DFT results

formula  space group  case  functional  remark  result  expt.
SrMn2Bi2  I4/mmm  at 0.5 GPa  SevenNet-l3i5 (machine-learned potential)  doubtful: it relaxed to a cell whose proportions differ from the given one's by over 8%  lowest optical phonon at the zone centre (negative if imaginary) -38.47 cm⁻¹  -
ZnSc2SnN4  I-4  -  DFT (PBEsol)  -  volume 13.8 Å³ per atom  -
LuLiO2  P63/mmc  -  r²SCAN+D3(BJ)  -  lowest optical phonon at the zone centre (negative if imaginary) -35.62 cm⁻¹; mean electronic relative permittivity 3.308; long-wavelength refractive index (mean over directions) 1.819; birefringence (extraordinary less ordinary index) -0.237  -
Pd3PtIn4  Pm  -  PET-MAD-S 1.6 (machine-learned potential)  -  bulk modulus 107 GPa  -
orthorhombic LaYTe₂N₆  No. 38  -  DFT (r2SCAN)  -  formation energy -0.05 eV per atom  -
tetragonal Li₂NaAuO  No. 123  -  WC  -  hole mass (harmonic mean over directions) 0.344 m_e  -
rhombohedral ordered ZnSi₀.₅Ge₀.₅Se₃  No. 146  under uniaxial strain of -1.5% in the [0001] direction  HSE06+D3(BJ)  -  calculated band gap 1.00 eV  -
orthorhombic ordered Ta₁.₅Nb₀.₅Mn  No. 42  -  DFT (PBEsol)  -  longitudinal speed of sound in a polycrystal 4.521 km/s; transverse speed of sound in a polycrystal 1.690 km/s; elastic Debye temperature 228.9 K  -
tetragonal ordered W₁.₅Mo₁.₅Ru  No. 115  -  DFT (PBEsol)  without LO-TO splitting  highest zone-center phonon 265 cm⁻¹  -
tetragonal ZrSc₇As₄  No. 121  -  PET-OMat-S (machine-learned potential)  -  volume 20.2 Å³ per atom  -
tetragonal Sr₂CuO₄  No. 139  -  DFT (r2SCAN)  -  density 5.535 g/cm³; mean distance to the nearest neighbour 2.081 Å; lattice constant a 3.851 Å; lattice constant c 12.25 Å; mean distance from the Cu site to its 6 nearest neighbours 1.921 Å  a = 3.795, c = 12.507 Å (oxygen content 4-δ)
gamma-H₂CdO₂  -  +1% (001) biaxial strain  revPBE0  -  calculated band gap 4.28 eV  H2CdO2 (P-3m1): band gap 4.45 eV (nanostructure, 40 nm, optical absorption)